crystal	space group	case	functional	remark	highest zone-center phonon frequency [cm⁻¹]	measured
Rh5Zn	P4/mmm	+2.4% (001) biaxial strain	DFT (r2SCAN)	without LO-TO splitting	232	-
ordered AlP0.25Sb0.75	P-4m2	-	DFT (r2SCAN)	without LO-TO splitting	385	-
PtAu	R-3m	same cell size and shape as PtPd	DFT (PBEsol)	without LO-TO splitting	221	-
CsNa2RhCl6	R-3	under 8 GPa	DFT (PBEsol)	without LO-TO splitting	365	-
Ti3S2Se4	P-3m1	-	rVV10	without LO-TO splitting	344	-
Sc2RuNi	P4/mmm	-	SevenNet-0 (machine-learned potential)	without LO-TO splitting	251	-
Ti2Se3	R-3c	-	MACE-MPA-0 (machine-learned potential)	without LO-TO splitting	201	-
1T-niobium diselenide	P-3m1	-	optPBE-vdW	without LO-TO splitting	295	-
SrCa3Ag6Ga2	R3m	-	DFT (r2SCAN)	without LO-TO splitting	186	-
ordered Si0.125Ge0.875	P-4m2	[110] axis strained by -3%, remaining dimensions unchanged	Tersoff (force field)	without LO-TO splitting	445	-
SrPbCu2P2	P-3m1	same cell size and shape as SrPbCu2As2	hybrid DFT (HSE06)	without LO-TO splitting	205	-
C40 vanadium disilicide	-	-1.2% axial strain in the [11-20] direction	DFT (PBEsol)	without LO-TO splitting	429	-
chalcopyrite zinc germanium arsenide	-	-	DFT (LDA)	without LO-TO splitting	277	highest zone-centre phonon 276 cm⁻¹ (room-temperature micro-Raman)
Ru4NiPt3P4	P-43m	-	DFT (PBEsol)	without LO-TO splitting	435	-
KGaSe2	I4/mcm	same cell size and shape as KGaPo2	hybrid DFT (HSE06)	without LO-TO splitting	235	-
NbAuPd	Cmme	-	SevenNet-0 (machine-learned potential)	without LO-TO splitting	199	-
Ti2TaWN2	P4mm	-	DFT (PBEsol)	without LO-TO splitting	588	-
Rh2ZnIn	P4/mmm	-	DFT (PBEsol)	without LO-TO splitting	212	-
Ge3PO4F3	P1	-	DFT (r2SCAN)	without LO-TO splitting	1061	-
HgMn3STe3	Amm2	same cell size and shape as HgZn3STe3	DFT (r2SCAN)	without LO-TO splitting	318	-
GaO	Immm	at 4 GPa	DFT (r2SCAN)	without LO-TO splitting	611	-
Mo4VRu	P4/mmm	-	DFT (PBEsol)	without LO-TO splitting	278	-
Li3CuCl4	R3m	-	DFT (PBEsol)	without LO-TO splitting	413	-
SrZn2GaSi	I4mm	-	HISS	without LO-TO splitting	323	-